At the r²SCAN level, Al2PdPtTi2 (P-6m2) (remark: metallic, and in good metals electrons carry most of the heat) shows a B/G of 2.77, a longitudinal sound velocity vL of 5.36 km/s, a sound velocity vT (shear mode) of 2.64 km/s, an average sound velocity of 2.97 km/s, a Debye temperature of 356 K and a minimal lattice thermal conductivity (k_min) of 0.96 W/(m·K).
According to r²SCAN, the 119Sn Mössbauer spectrum of La2ZnSnO6 (R-3) has a chemical isomer shift of tin relative to SnO2 or CaSnO3 of 0.16 mm/s, a Sn quadrupole splitting of -0.17 mm/s, a principal EFG component Vzz at the Sn site of 2.04 ×10²¹ V/m² and a quadrupole asymmetry parameter for tin of 0.00.
According to r2SCAN+rVV10, S3SrTe (P212121) has a shear modulus of 20.1 GPa, an E-modulus of 50.5 GPa, a Poisson's ratio of 0.26, a calculated density of 4.14 g/cm^3, a bulk modulus under hydrostatic loading of 31.5 GPa and a universal anisotropy factor AU of 0.97.
According to r²SCAN, As2Mg2RhRu (Ibam) has a worst-axis ρ0λ of 27.1 ×10⁻¹⁶ Ω m².
At the HSE06 level, lacunar spinel GaS8V4 (F-43m) shows a calculated band gap Eg of 0.3 eV. In experiments on it, the band gap is 0.26 eV (cubic lacunar spinel, single crystal, 300 K, infrared reflectivity).
At the r²SCAN level, Ti4GaSi7 (I-4m2) shows a real part of the dielectric function at 633 nm of 14 and an imaginary part of the dielectric function at 633 nm of 27.
According to r2SCAN shifted to the HSE06 gap, CuLi2N (Pnma) has a zero-frequency electronic refractive index of 2.85, an ε∞ of 8.10, a refractive index at 589 nm of 2.92, an optical anisotropy Δn in the long-wavelength limit of 0.573, a Δn at 589 nm of 0.755 and an absorption threshold for vertical transitions at α = 1 μm⁻¹ of 1.24 eV.
According to r2SCAN shifted to the HSE06 gap, Al4MgS7 (Pmn21) has an absorption threshold for vertical transitions at α = 1 μm⁻¹ of 4.27 eV, a calculated absorption onset energy minus bandgap of 0.21 eV, an absorption threshold for vertical transitions at α = 10 μm⁻¹ of 5.03 eV, an optical absorption coefficient for vertical transitions at a wavelength of 589 nm of 0.00 per μm and an ideal solar conversion efficiency of a 0.5 micron thick PV cell without phonon-assisted absorption of 0.0 %.
According to r²SCAN, CaMgAg4Zn2 (R-3m) has a magnitude of the Mg quadrupole coupling constant of 0.491 MHz, a highest Mg NQR frequency of 0.147 MHz, a principal EFG component Vzz at the Zn site of 3.03 ×10²¹ V/m², a quadrupole asymmetry parameter for zinc of 0.00, a magnitude of the Zn quadrupole coupling constant of 8.94 MHz and a highest Zn NQR frequency of 2.68 MHz.
At the r²SCAN level, CuFeNi6 (P4/mmm) shows an unscreened Drude plasma energy of 6.29 eV, a minimum unscreened ħω_p over polarizations of 6.12 eV, a negative of the ratio of the real to the imaginary part of the permittivity at 633 nm of 0.60, a solar absorptivity of the opaque material of 29 %, a luminous transmittance T_lum for a 10 nm thin film of 18 % and a bandwidth of hyperbolic dispersion of 0.00 eV.
According to r²SCAN, Au3Mg (Cmcm) has a number of electrons in occupied 5d states per Au atom of 9.8 and a normalized first moment of the occupied Au 5d projected density of states about EF of -4.77 eV.
At the r²SCAN level, Ba2PtRh3Sb4 (P-4m2) shows a CIELAB lightness L* of 72, an a* of -1, a yellowness (b*) of 13 and a CIELAB chroma C* of 13.
According to r2SCAN+rVV10, As2BeK4 (R-3m) has an E_form of -0.6 eV atom⁻¹.
At the r²SCAN level, K2Li2PbO4 (C2/m) shows a shortest Li–O distance of 1.93 Å, a shortest Pb–O distance of 2.18 Å and a shortest K–O distance of 2.83 Å.
At the r²SCAN level, AsO4Rh (Cmmm) shows a g(EF) of 0.077 per eV per atom.
According to r2SCAN+rVV10, C2H10Cl2N2 (P21/c) has a principal EFG component Vzz at the Cl site of 1.01 ×10²¹ V/m², a quadrupole asymmetry parameter for chlorine of 0.93, a magnitude of the Cl quadrupole coupling constant of 2.00 MHz and a highest Cl NQR frequency of 1.14 MHz.